| compound | space group | method | result | experiment |
|---|---|---|---|---|
| Ta2MgO6 | Pbcn | HSE06 | theoretical smallest direct gap 5.89 eV; theoretical energy gap including spin-orbit interaction 5.78 eV | Ta2MgO6 (P42/mnm): optical gap 4.28 eV (at an unstated temperature, from the absorption edge in transmission, on a single crystal) |
| K4Mo2O6S2·3H2O | C2/c | GW (G0W0 from r2SCAN) | theoretical energy band gap 6.05 eV | - |